Calculated properties

SrOsRuO6 (P312) by LDA -> modulus of rigidity (Hill average) 39.25 GPa, Young's modulus (Voigt–Reuss–Hill average) 105.1 GPa, maximum zone-centre vibrational frequency of the computational cell 694.4 cm⁻¹, E_mix (ref. SrRu2O6 and SrOs2O6, both P-31m) -27.73 meV atom⁻¹, νH 0.339, longitudinal wave velocity of the polycrystalline aggregate 4.910 km/s
In3Al2NSb4 (R3m) by HSE -> D(E) averaged from about 0.2 eV below to about 0.2 eV above EF 0.098 states/eV per atom
Sr2SbBr (R-3m) by PET-OMAD-S (machine-learned potential) (remark: without LO-TO splitting) -> highest Γ-point phonon frequency 136 cm⁻¹
RbClF2 (C2/m) by r²SCAN -> ΔHf -1.82 eV atom⁻¹
MgY2Te4 (R-3m), on the lattice of MgBi2Te4 by rVV10 -> calculated band gap Eg 1.04 eV
TaW3CN3 (Pmm2) by r²SCAN -> V/N 10.4 Å^3/atom
MgCd4ZnTe6 (P3m1) by HSE -> calculated band gap Eg 1.73 eV
AsSeCl (P21/m) by HSE06+D3(BJ) -> calculated band gap Eg 1.41 eV
Sn4S7Te (R3m) by PET-OMat-S (machine-learned potential) -> compression modulus 35 GPa
InGa3AlP5 (R3m) by GGA-PBEsol -> shear sound speed (polycrystalline) 3.396 km/s, ΘD (elastic) 406.1 K
Ca4PBiBr2 (P2/m) by r²SCAN+D3(BJ)-ATM -> V/N 29.5 Å^3/atom
magnesium boron nitride (Mg3BN3) (P4/mmm), at 15 GPa by r²SCAN -> lowest zone-center optical phonon frequency (negative if imaginary) 148.5 cm⁻¹
Ga2AlAsSb2 (P3m1) by GGA-PBEsol -> ΘD (elastic) 278.4 K
RbPBr6 (C2/m), +3% biaxial strain in the (001) plane by rev-vdW-DF2 -> strain energy Es 2.922 meV atom⁻¹, average in-plane stress (σxx + σyy)/2 (tensile > 0) 0.438 GPa
LaCd (R-3m) by GGA-PBEsol -> V/N 28.8 Å^3/atom; vs experiment: LaCd (Pm-3m): volume 29.66 Å³/atom (diffraction)
baddeleyite-type NbNO (P21/c), +0.5% biaxial strain in the (010) plane by AM05 -> V/N 10.6 Å^3/atom; vs experiment: unstrained NbNO (P21/c): volume 10.65 Å³/atom (diffraction)